Calculated properties

Crystal & Symmetry & Theory & Result & measured \\
\hline
RhPS4 & C2/m & HSE06 hybrid DFT & calculated least direct gap 2.29 eV & - \\
NaLi2Si & R-3m & r2SCAN meta-GGA & formation energy -0.05 eV/atom & - \\
Lu$_2$Ni$_3$B$_6$ & Cmmm & PBEsol, Reuss's bound at 300 K & Reuss bulk modulus at 300 K by PBEsol 200.2 GPa & - \\
YPt$_2$Pb & P6$_3$/mmc & r2SCAN, intrinsic part, bands filled at 300 K & spin Hall conductivity in r2SCAN 253 ħ/e S/cm; spin Hall conductivity in r2SCAN with the spin along its own flow 87 ħ/e S/cm & - \\
Hg2GaTe3I & P1 & DD-r2SCANH with spin-orbit coupling & calculated band gap 1.61 eV & - \\
Cs$_2$Se$_3$S$_2$ & Cm & r2SCAN+rVV10 & volume 31.9 Å³/atom & - \\
NIO$_5$ & Cm & r2SCAN+rVV10 & formation energy -0.15 eV/atom & - \\
Sc$_2$O$_2$ICl & P4mm & HSE06 hybrid DFT & calculated least direct gap 3.78 eV & - \\
RbCu$_3$Cl$_4$ & R32 & r2SCAN+rVV10 & net magnetic moment 0.00 μB/atom & - \\
rubidium hexafluorosilicate & Fm$\bar{3}$m & r2SCAN meta-GGA & net magnetic moment 0.00 μB/atom & - \\
NaNbOF$_4$ & Cc & r2SCAN+rVV10 with independent particles and HSE06's gap, where absorption reaches 1 per μm & photon energy at which absorption reaches 1 per μm 6.22 eV & - \\
Ca$_3$Ag$_3$TlP$_2$ & P$\bar{6}$2m & DFT (PBEsol) & rise of pressure for each kelvin at fixed volume and 300 K by PBEsol 3.75 MPa/K & - \\
inverse Heusler Fe$_2$RuGe & - & r2SCAN meta-GGA & volume 12.6 Å³/atom & - \\
MnP-type rhodium monoarsenide & - & r2SCAN meta-GGA & density 9.46 g/cm³; energy above competing phases 23 meV/atom; cohesive energy 4.68 eV/atom; states at Fermi level 0.43 per eV per atom & density 9.72 g/cm³ (cherepanovite, natural mineral with minor Ru, Pt, Ni, calculated from X-ray cell) \\
RbYSnF$_6$ & P2$_1$/m & TASK & calculated excess of the least direct gap over the band gap in TASK 0.10 eV & - \\
C14 Laves phase BaMg$_2$ & - & r2SCAN meta-GGA & volume 33.9 Å³/atom & volume 34.16 Å³/atom (diffraction) \\
HfSb$_2$S$_5$ & C2/m & r2SCAN+rVV10, averaged at 300 K & mean hole mass 1.11 mₑ & - \\
xenotime-type lutetium phosphate & - & r2SCAN+rVV10 & net magnetic moment 0.00 μB/atom & - \\
LiHf$_2$N$_3$ & C2/m & optB86b-vdW & volume 11.3 Å³/atom & - \\
Nb$_4$Sn$_2$CH & P$\bar{3}$m1 & r2SCAN meta-GGA & formation energy -0.30 eV/atom & - \\
LiRu$_3$Al$_4$ & P4/mmm & r2SCAN meta-GGA & net magnetic moment 0.00 μB/atom & - \\
AgCd(NO$_2$)$_3$ & R3 & r2SCAN meta-GGA & formation energy -0.30 eV/atom & - \\
Cs$_4$Mo$_3$Re$_2$O$_{18}$ & C2/c & r2SCAN, of the electrons alone, at long wavelengths & refractive index 1.654; birefringence 0.050 & - \\
Li$_5$BaF$_7$ & P31c & r2SCAN meta-GGA & largest coupling of a longitudinal thickness vibration 7.2 %; largest longitudinal piezoelectric strain coefficient 14.6 pC/N; largest longitudinal piezoelectric stress coefficient 1.03 C/m²; largest transverse coefficient e31,f of a clamped film 0.86 C/m²; largest longitudinal piezoelectric voltage coefficient 118.7 mV m/N; largest harvesting figure e31,f²/ε 6.6 GPa & - \\
SrRh2P4 & I4/mmm & r2SCAN meta-GGA & formation energy -0.85 eV/atom & - \\
LiReN$_2$ & R3m & HSE06 hybrid DFT & calculated least direct gap 2.95 eV & - \\
La2Ni2I & P-6m2 & r2SCAN+rVV10 & density 6.77 g/cm³; energy above competing phases -61 meV/atom; cohesive energy 4.71 eV/atom; states at Fermi level 0.87 per eV per atom & - \\
LiSc$_2$CF$_3$ & P6$_3$/mmc & r2SCAN meta-GGA & formation energy -2.81 eV/atom & - \\
RbY(SeO$_3$)$_2$ & Pnma & r2SCAN meta-GGA & electronic permittivity 2.93; lowest optical vibration at Γ 42 cm⁻¹; highest vibration at Γ, with the longitudinal shift 884 cm⁻¹ & - \\
Y$_2$RhAg & P4/mmm & DFT (PBEsol) & product of λ and the phonons' mean square energy 52 meV²; logarithmic mean energy of the phonons that couple 10.0 meV & - \\
Zn$_{14}$As$_2$S$_{17}$ & Cm & r2SCAN+rVV10 & formation energy -0.81 eV/atom & - \\
Pb2OClF & Cmme & r2SCAN meta-GGA & hole mass in the heaviest direction 3.039 mₑ; holes' distance to the next band at their edge 0.22 eV; mean mass of the heavier carrier 2.15 mₑ; ratio of the heavier carrier's mean mass to the lighter one's 5.52 & - \\